DFT results

At the DFT-PBEsol level, YRuAl in P-6m2 (on the lattice of YRuGa) shows an in-plane ρ_0 × λ (⊥ c) of 8.814 10⁻¹⁶ Ω m² and a (ρλ)_c of 19.62 10⁻¹⁶ Ω m².
According to DFT-r2SCAN, SrTi2Pt2 in #139 has a cell volume per atom of 20.9 Å³ per atom.
At the DFT-HSE06 level, In3Al2P5 in #119 (biaxial ε_∥ = +2%, (001) plane) shows a computed minimum vertical band gap of 1.988 eV. In experiments on In3Al2P5 (alloy, P63mc), the band gap is 2.23 eV (nanostructure, 300 K, photoluminescence).
According to optB88-vdW, InGaAlBAs4 in #82 has a computed electronic band gap of 1.07 eV.
At the Stillinger-Weber (force field) level, Hg2ZnCd3Se6 in P1 shows a S-wave velocity of the polycrystalline material of 2.015 km/s and a Debye temperature from elastic wave velocities of 223.2 K.
According to LAK, TiAs in P63/mmc (+4.5% uniaxial strain along [11-20]) has a density of states within about 0.2 eV of the Fermi energy of 0.491 states/eV per atom, a total energy per atom referenced to zero strain of 16.57 meV per atom and a uniaxial stress (+ tensile, − compressive) of 6.045 GPa.
At the DFT-r2SCAN level, gallium oxide in #160 shows a cell volume per atom of 10.3 Å³ per atom. In the lab, Ga2O3 (C2/m) shows a volume of 10.44 Å³/atom (273 K, diffraction).
According to DFT-r2SCAN, LuMnNiGe2 in #119 (remark: doubtful) has a cell volume per atom of 16.4 Å³ per atom.